## C₁₆H₁₁N₃ (P1̄, #2), at 2 GPa
HSE06+D3 results
computed smallest direct gap: 2.418 eV

## BaIrRh₂In₄ (R3̄m, #166)
PET-OMAD-S (machine-learned potential) results
remark: without LO-TO splitting
top optical phonon: 192 cm-1

## calcium acetylide (I4/mmm, #139)
HSE06@PBE results
computed band gap: 2.44 eV

## MnAu2 (C2/m)
optPBE-vdW results
net moment: 0.00 μB/atom
expt.: MnAu2 (tetragonal, I4/mmm): saturation moment per atom 1.13 μB (in a saturating field, field-induced ferromagnetic state, fields up to 300 kOe, pulsed-field magnetization)

## AgLi2InF6 (R3)
evGW0@r2SCAN results
computed smallest direct gap: 6.038 eV

## Pt₂Al₃ (P6₃/mmc, #194)
LDA results
energy of formation: -0.81 eV/atom
expt.: Pt2Al3 (P-3m1): formation enthalpy -475 kJ/mol (quoted from the de Boer and Pretorius compilations)

## UPtSn (F4̄3m, #216)
MACE-MPA-0 (machine-learned potential) results
shear modulus (Hill average): 38.57 GPa
Young's modulus (Hill average): 102.7 GPa
elastic constant C11: 149.8 GPa
elastic constant C12: 77.57 GPa
elastic constant C44: 40.28 GPa
Poisson's ratio (Hill average): 0.332

## ErV₂ (P6/mmm, #191)
PBEsol+SOC results
largest spin moment on one atom: 2.368 μB
largest orbital moment on one atom, in size: 2.936 μB

## Ti₆IrBi (Pm3̄, #200), at 1.5 GPa
vdW-DF-cx results
density of states within about 0.2 eV of the Fermi level: 1.126 states/eV per atom

## lanthanum copper oxide (Cmce, #64)
LDA results
density of states within about 0.4 eV of the Fermi level: 0.155 states/eV per atom

## IrTi4Al5 (P4/mmm)
HSE06 results
density of states within about 0.2 eV of the Fermi level: 0.542 states/eV per atom
shear modulus (Hill average): 86.59 GPa
Young's modulus (Hill average): 214.1 GPa
elastic constant C11: 262.8 GPa
elastic constant C12: 66.00 GPa
elastic constant C13: 95.58 GPa

## ScCr₅N₆ (C2/m, #12), at 4 GPa
PET-OMat-S (machine-learned potential) results
volume: 9.1 Å³/atom

## Ge₂SnS₂Te (I4/mmm, #139)
r2SCAN results
density: 5.076 g/cm³
mean distance to the nearest neighbour: 2.611 Å
lattice constant a: 4.153 Å
lattice constant c: 17.29 Å
mean distance from the Ge site to its 6 nearest neighbours: 2.894 Å

## MnCo₂Pb (Fm3̄m, #225), +0.75% uniaxial strain along [001]
PBEsol results
volume: 13.5 Å³/atom

## Na₂LiVH₆ (Fm3̄m, #225)
r2SCAN results
volume: 10.3 Å³/atom

## Pd₃Ni₂ (C2/c, #15), spins ferromagnetic
HSE06 results
density of states within about 0.2 eV of the Fermi level: 0.312 states/eV per atom
spin polarisation near the Fermi level: -37.27 %
largest spin moment on one atom: 1.515 μB